tetragonal Nb₃MoRu₂ (space group P4/mmm, #123) was studied in revTPSS, where its volume equals 15.9 Å³ per atom.
Within mBEEF, trigonal Pd₂AuAgSn₄ (space group P3̄m1, #164) is found to have a volume of 20.9 Å³ per atom.
rhombohedral ordered Sc₂SiTe₀.₂₅Se₀.₇₅ (space group R3̄m, #166) was studied in r2SCAN+SOC, where its volume equals 21.3 Å³ per atom.
Within PET-OMat-S (machine-learned potential), cubic K2SnCl6 (space group Fm-3m) (+1% biaxial strain in the (001) plane) is found to have a volume of 30.3 Å³ per atom. In experiments on unstrained K2SnCl6 (Fm-3m), the volume is 27.45 Å³/atom (diffraction).
Within r2SCAN+D4, monoclinic C₂₆H₁₆O₂ (space group P2₁/c, #14) is found to have a volume of 9.7 Å³ per atom. When it is measured, the volume is 10.26 Å³/atom (296 K, diffraction).
Within HSE06, CuAl2-type Cr₂B is found to have a volume of 9.0 Å³ per atom. In experiments on it, the volume is 9.67 Å³/atom (diffraction).
monoclinic Co₃PdNi₄ (space group Cm, #8) was studied in PET-OMat-S (machine-learned potential), where its volume equals 11.4 Å³ per atom.
Within PBEsol, Hf6ZrTiN2 (space group P4/mmm) is found to have a volume of 17.4 Å³ per atom.
MgTiO₃ perovskite (space group Pnma, #62) was studied in r2SCAN+SOC, where its volume equals 9.8 Å³ per atom. Experiment gives MgTiO3 (R-3) a volume of 10.25 Å³/atom (diffraction).
Within GFN1-xTB (tight binding), orthorhombic CoSi₂ (space group Pnnm, #58) is found to have a volume of 14.4 Å³ per atom. When CoSi2 (Fm-3m) is measured, the volume is 12.87 Å³/atom (diffraction).
Within r²SCAN, TlMgSbBr6 (space group P312) (at 1 GPa) is found to have a volume of 33.1 Å³ per atom.
trigonal CoAg (space group P3m1, #156) was studied in MACE-MPA-0 (machine-learned potential), where its volume equals 14.8 Å³ per atom.
Within SevenNet-0 (machine-learned potential), orthorhombic Hf₃SiO (space group Cmcm, #63) is found to have a volume of 16.0 Å³ per atom.
Within CHGNet 0.3.0 (machine-learned potential), PdGe2 (space group Cmce) (+4.5% uniaxial strain along [001]) is found to have a volume of 17.7 Å³ per atom.
rhombohedral MgAlAsSe (space group R3m, #160) was studied in BEEF-vdW, where its volume equals 25.3 Å³ per atom.
Within rVV10, rhombohedral MoS₂ (space group R3̄m, #166) is found to have a volume of 18.4 Å³ per atom. Experiment gives MoS2 (R3m) a volume of 17.61 Å³/atom (diffraction).